First-principles data

cubic CsBi₂ [Fd3̄m] by DFT (LDA) (remark: doubtful) => D(E) averaged from about 0.2 eV below to about 0.2 eV above EF 0.716 states/eV per atom
TaAs [P-6m2], +1.5% biaxial strain in the (0001) plane by rSCAN => D(E) averaged from about 0.2 eV below to about 0.2 eV above EF 0.151 states/eV per atom, mean magnitude of the group velocity on the Fermi surface 3.994 10⁵ m/s, E_strain 6.220 meV per atom, average in-plane stress (tensile positive) 3.799 GPa
hexagonal iron germanide, +2.4% shear strain between [0001] and [1-100] by WC => D(E) averaged from about 0.2 eV below to about 0.2 eV above EF 0.752 states/eV per atom, spin polarization near EF -55.68 %, largest on-site spin moment 1.349 μ_B; vs observed: unstrained FeGe (hexagonal, P6/mmm): ordered moment = 1.67 μB (for Fe, 4.2 K)
rhombohedral ordered Sn₃P₀.₅As₁.₅ [R3̄m], on the lattice of Cd6PAs3 by DFT-PBE (remark: doubtful) => D(E) averaged from about 0.2 eV below to about 0.2 eV above EF 0.330 states/eV per atom
rhombohedral ZrNbC₂ [R3̄m] by DFT (r2SCAN) => D(E) averaged from about 0.2 eV below to about 0.2 eV above EF 0.299 states/eV per atom, mean magnitude of the group velocity on the Fermi surface 6.727 10⁵ m/s
hexagonal Ag₂InSn [P6̄m2], +1.5% uniaxial strain along [0001] by DFT-PBE => D(E) averaged from about 0.2 eV below to about 0.2 eV above EF 0.397 states/eV per atom, E_strain 1.087 meV per atom, longitudinal stress in uniaxial tension (+) or compression (−) 1.222 GPa
orthorhombic Ga₃N₂As [Imm2] by DFT-PBEsol => D(E) averaged from about 0.2 eV below to about 0.2 eV above EF 0.056 states/eV per atom
monoclinic TiTaMoSi₆ [P2] by DFT-PBEsol => D(E) averaged from about 0.2 eV below to about 0.2 eV above EF 0.326 states/eV per atom
rhombohedral InSbTe₃ [R3m] by PBE+D3 (remark: doubtful) => D(E) averaged from about 0.2 eV below to about 0.2 eV above EF 0.181 states/eV per atom
tetragonal Fe₆CoPt [P4/mmm] by DFT-PBEsol => D(E) averaged from about 0.2 eV below to about 0.2 eV above EF 0.612 states/eV per atom, spin polarization near EF -42.27 %, largest on-site spin moment 2.787 μ_B
tetragonal MoW₂N₃ [I4/mmm] by DFT-PBEsol => D(E) averaged from about 0.2 eV below to about 0.2 eV above EF 0.304 states/eV per atom
tetragonal WTiO₄ [I4̄m2], +2% biaxial strain in the (001) plane by PBEsol+U => D(E) averaged from about 0.2 eV below to about 0.2 eV above EF 0.386 states/eV per atom, E_strain 17.85 meV per atom, average in-plane stress (tensile positive) 12.66 GPa
Pd2InAl3 [Fmm2] by DFT-PBE => D(E) averaged from about 0.2 eV below to about 0.2 eV above EF 0.403 states/eV per atom
orthorhombic CuGaAl [Fmmm], +3% biaxial strain in the (001) plane by DFT-PBE => D(E) averaged from about 0.2 eV below to about 0.2 eV above EF 0.350 states/eV per atom
CuHgCl4 [P-4m2] by PBE+D3(BJ) (remark: doubtful) => D(E) averaged from about 0.2 eV below to about 0.2 eV above EF 0.334 states/eV per atom, spin polarization near EF -59.98 %
Hf3As2S3 [P-62m] by r²SCAN+rVV10 => D(E) averaged from about 0.2 eV below to about 0.2 eV above EF 0.121 states/eV per atom
hexagonal LiVNBr [P6̄m2], at 2 GPa by DFT (r2SCAN) => D(E) averaged from about 0.2 eV below to about 0.2 eV above EF 0.217 states/eV per atom, spin polarization near EF 88.29 %, largest on-site spin moment 1.049 μ_B
tetragonal Zr₂Pd₃AlCl₂ [I4̄m2], at 2 GPa by DFT (LDA) => D(E) averaged from about 0.2 eV below to about 0.2 eV above EF 0.554 states/eV per atom
tetragonal ordered Hf₀.₅Zr₀.₅C [P4/mmm] by DFT (LDA) => D(E) averaged from about 0.2 eV below to about 0.2 eV above EF 0.141 states/eV per atom
hexagonal SiC (silicon carbide) [P6₃/mmc] by DFT-PBEsol => D(E) averaged from about 0.2 eV below to about 0.2 eV above EF 0.105 states/eV per atom
orthorhombic LiNbSO [Pmm2] by DFT (r2SCAN) => D(E) averaged from about 0.2 eV below to about 0.2 eV above EF 0.292 states/eV per atom, mean magnitude of the group velocity on the Fermi surface 3.022 10⁵ m/s
Zr₂AlC MAX phase [P6₃/mmc], +1% uniaxial strain along [0001], other dimensions held by WC => D(E) averaged from about 0.2 eV below to about 0.2 eV above EF 0.344 states/eV per atom
orthorhombic ordered LiAgSnSb₁.₅As₀.₅ [Fmm2] by DFT (r2SCAN) => D(E) averaged from about 0.2 eV below to about 0.2 eV above EF 0.142 states/eV per atom
trigonal CdGe₂SnO₅ [P3m1] by DFT (LDA) => D(E) averaged from about 0.2 eV below to about 0.2 eV above EF 0.094 states/eV per atom
rhombohedral ordered GaAs₀.₂Sb₀.₈ [R3m] by WC (remark: doubtful) => D(E) averaged from about 0.2 eV below to about 0.2 eV above EF 0.027 states/eV per atom
B2 nickel monoaluminide [Pm3̄m] by DFT-PBEsol => D(E) averaged from about 0.2 eV below to about 0.2 eV above EF 0.414 states/eV per atom, mean magnitude of the group velocity on the Fermi surface 7.346 10⁵ m/s, Voigt–Reuss–Hill shear modulus 78.01 GPa, E_VRH 203.6 GPa, elastic constant C11 223.4 GPa, elastic constant C12 149.6 GPa; vs observed: shear modulus = 71.5 GPa (B2, 298 K), Young's modulus = 188 GPa (B2, polycrystal, 298 K, stoichiometric), C11 = 212 GPa, C12 = 143.2 GPa (single crystal)
orthorhombic Ta₂WCN₂ [Amm2], +1.6% biaxial strain in the (100) plane by DFT (r2SCAN) => D(E) averaged from about 0.2 eV below to about 0.2 eV above EF 0.047 states/eV per atom
rhombohedral MgSnAs₂ [R3m], +3% uniaxial strain along [0001], other dimensions held by DFT (LDA) (remark: doubtful) => D(E) averaged from about 0.2 eV below to about 0.2 eV above EF 0.120 states/eV per atom
Au2Ga2SSe3 [P3m1] by r²SCAN+D4 => D(E) averaged from about 0.2 eV below to about 0.2 eV above EF 0.286 states/eV per atom
Hg2AsCl [P3m1] by PBE+D3(BJ) => D(E) averaged from about 0.2 eV below to about 0.2 eV above EF 0.178 states/eV per atom, elastic constant C11 53.79 GPa, elastic constant C12 42.95 GPa, elastic constant C13 14.49 GPa, elastic constant C33 38.55 GPa, elastic constant C44 -0.51 GPa
rock salt tantalum carbide [Fm3̄m] by DFT-PBE => D(E) averaged from about 0.2 eV below to about 0.2 eV above EF 0.321 states/eV per atom, mean magnitude of the group velocity on the Fermi surface 9.487 10⁵ m/s
B2 ScRu [Pm3̄m], at 8 GPa by TPSS => D(E) averaged from about 0.2 eV below to about 0.2 eV above EF 0.788 states/eV per atom, mean magnitude of the group velocity on the Fermi surface 5.826 10⁵ m/s